Calculated properties

B4SbP3 (space group P-43m); PET-OMat-S+D3(BJ) (machine-learned potential); cell volume per atom 12.8 Å³/atom
BaSi (space group Cmcm); DFT-PBEsol; cell volume per atom 30.0 Å³/atom; vs experiment: volume = 30.97 Å³/atom (diffraction)
ZrSeTe (space group P3m1); DFT (LDA); cell volume per atom 25.7 Å³/atom
Cd3ZnS4 (space group Pmm2); PET-OMat-S+D3(BJ) (machine-learned potential); cell volume per atom 23.6 Å³/atom
MoMn (space group Cmmm); DFT-PBEsol; cell volume per atom 13.2 Å³/atom
PbVSe3 (space group P63/mmc); PET-OMat-S (machine-learned potential); cell volume per atom 23.8 Å³/atom
MgC2 (space group I4/mmm); PET-OMAD-S (machine-learned potential); cell volume per atom 12.0 Å³/atom
C (space group Fd-3m); DFT-r2SCAN; cell volume per atom 5.6 Å³/atom; vs experiment: volume = 5.67 Å³/atom (313 K, diffraction)
TaSnS3Se (space group Pm); optB88-vdW; cell volume per atom 24.1 Å³/atom
alpha-quartz SiO2 (space group P3221); MACE-MPA-0 (machine-learned potential); cell volume per atom 13.4 Å³/atom; vs experiment: volume = 12.57 Å³/atom (diffraction)
Zn2SO (space group P4/mmm); revPBE; cell volume per atom 14.0 Å³/atom
rock-salt NbC (space group Fm-3m); DFT (LDA); cell volume per atom 10.8 Å³/atom; vs experiment: volume = 11.16 Å³/atom (diffraction)
GeSi2 (space group Imma); MACE-MPA-0 (machine-learned potential); cell volume per atom 21.3 Å³/atom
WMo2 (space group Cmmm); PET-OMAD-S (machine-learned potential); cell volume per atom 15.5 Å³/atom
ordered Si0.5Ge0.5 (space group Cmc21); DFT (LDA); cell volume per atom 20.6 Å³/atom
hübnerite (MnWO4); DFT-PBEsol; cell volume per atom 11.2 Å³/atom; vs experiment: volume = 11.50 Å³/atom (diffraction)
Ni2CuSn (space group Cmcm); DFT-PBE; cell volume per atom 13.4 Å³/atom; vs experiment: Ni2CuSn (Fm-3m): volume = 13.05 Å³/atom (diffraction)
Ga3AlP3As (space group Cm); GFN1-xTB (tight binding); cell volume per atom 22.4 Å³/atom
LaBiS3 (space group P3m1); DFT-PBE; cell volume per atom 26.5 Å³/atom
In2AsP (space group P-4m2); DFT-PBE; cell volume per atom 28.0 Å³/atom
ScGeSbTe4 (space group R3m); DFT (LDA); cell volume per atom 28.4 Å³/atom
MgZn3Sn2O8 (space group Pm); MACE-MPA-0 (machine-learned potential); cell volume per atom 12.0 Å³/atom
AlTaO4 (space group Cmc21); MACE-MPA-0 (machine-learned potential); cell volume per atom 12.2 Å³/atom; vs experiment: AlTaO4 (C2/m): volume = 11.73 Å³/atom (diffraction)
Bi2SeS2 (space group Pnma); DFT-r2SCAN; cell volume per atom 27.1 Å³/atom